DFT results

r2SCAN+rVV10 gives LiTe₂Tm (P-3m1, trigonal) an energy of formation of -1.50 eV per atom.
r²SCAN gives Mg₃Nb₆O₁₁(10-10) surface (P-3m1, trigonal) a surface energy of 1.76 J/m².
RPBE gives the (111) surface of YRu2B2 (Fddd) an adsorption energy of whole H2O in RPBE of -0.79 eV.
r²SCAN predicts that the (100) surface of Zr2Ta3Si4 (P21/c) has an adsorption energy of H by r2SCAN of -0.72 eV.
HSE06 gives ferberite (FeO₄W) a theoretical band gap of 1.97 eV.
PBEsol gives CoGa₂Zr₆ (P-62m, hexagonal) (compare: mixture) a volume in PBEsol of 19.14 Å³ per atom, a formation energy in PBEsol of -0.443 eV per atom and a largest moment on an atom in PBEsol of 0.00 μB.
r²SCAN gives the (111) surface of La3ScO6 (Ia-3) an ionization potential of 4.82 eV.
r2SCAN+rVV10 predicts that 2H-AgGaO2 (P63/mmc) has a net moment of 0.00 μB per atom.
r²SCAN gives IrSiTi (Pnma, orthorhombic) a theoretical band gap of 0.00 eV.
r2SCAN+rVV10 gives HfK₄Se₄ (P4₂/nmc, tetragonal) a bulk modulus of 21 GPa.
In experiments on LuRh4B4 (Ccce), the volume is 11.36 Å³/atom (diffraction). r²SCAN predicts that LuRh4B4 (P42/nmc) has a volume of 11.5 Å³ per atom.
r²SCAN predicts that GeIrTi (Pnma, orthorhombic) (treated as non-magnetic) has an energy of formation of -0.78 eV per atom.
r2SCAN+rVV10 predicts that CsGeKS₂ (P-1, triclinic) has a density of 3.08 g/cm³ and a cohesive energy of 3.41 eV/atom.
r2SCAN+U predicts that O₃₂RuSr₁₆V₇ (C2/m, monoclinic) has a largest atomic moment of 1.09 μB, a magnetisation of 0.00 T and a lead of parallel spins over the best other order of -5 meV per magnetic atom.
r2SCAN+rVV10 predicts that Li2HgGeSe4 (I-42m) has a bulk modulus of 39 GPa.
an estimate of Ce³⁺'s light (r2SCAN+U ΔSCF and a learned potential's force constants) gives suolunite (Ca₂Si₂O₅(OH)₂·H₂O) an estimated Stokes shift of Ce³⁺ of 0.43 eV and an estimated width of each of Ce³⁺'s two emission bands at 300 K of 271 meV.
r2SCAN+rVV10 gives MoSi8As7S8 (P1) a density of 3.46 g/cm³, an energy above competing phases of 208 meV/atom and a cohesive energy of 4.02 eV/atom.
r2SCAN+rVV10 gives InNi₆Y₁₂ (Im-3, cubic) a shear modulus of 30 GPa and a Young's modulus of 78 GPa.
r²SCAN predicts that Mo₄N₃ (Imm2, orthorhombic) has a density of 9.31 g/cm³, an energy above competing phases of 2 meV/atom, a cohesive energy of 5.73 eV/atom and a states at Fermi level of 0.41 per eV per atom.
r²SCAN gives Al₃GaP₄ (P-43m, cubic) a net moment of 0.00 μB per atom.
r²SCAN predicts that CsSe₂Tl₃(201) surface (C2/m, monoclinic) has a surface energy of 0.11 J/m².
In experiments on Ga3O7P (R3m), the density is 4.807 g/cm³ (single crystal, 293 K, X-ray density, single-crystal XRD). r2SCAN+rVV10 gives Ga₃O₇P (R3m, rhombohedral) a density of 4.85 g/cm³, an energy above competing phases of -7 meV/atom and a cohesive energy of 5.23 eV/atom.
r2SCAN+U gives CuNbO3F (P-1) an energy of formation of -2.38 eV per atom.
r²SCAN predicts that As₄Cd₂Ge (Pnma, orthorhombic) has a density of 5.72 g/cm³, an energy above competing phases of 2 meV/atom and a cohesive energy of 2.65 eV/atom.
r²SCAN predicts that BeBr₅Y₄ (C2/m, monoclinic) has a density of 4.44 g/cm³, an energy above competing phases of 2 meV/atom, a cohesive energy of 4.18 eV/atom and a states at Fermi level of 0.30 per eV per atom.
HSE06 gives K4BaI6 (R-3c) a theoretical least direct gap of 4.66 eV and a theoretical band gap with spin-orbit coupling of 4.42 eV.
r²SCAN gives the (010) surface of BaNb2O6 (Pbam) an ionization potential of 5.67 eV.
HSE06 predicts that In11Sb3O24 (P1) has a theoretical least direct gap of 2.67 eV and a theoretical band gap with spin-orbit coupling of 2.65 eV.
r²SCAN predicts that BaC₄O₄ (I4/mcm, tetragonal) has a bulk modulus of 53 GPa.
r²SCAN predicts that InZr7N8 (Fm-3m) has a bulk modulus of 251 GPa.
r²SCAN gives V36Rh17GeC18 (P-6m2) a net moment of 0.00 μB per atom.
r2SCAN+rVV10 predicts that AlGa₂InO₆ (Cm, monoclinic) has a density of 5.72 g/cm³, an energy above competing phases of 52 meV/atom and a cohesive energy of 5.30 eV/atom.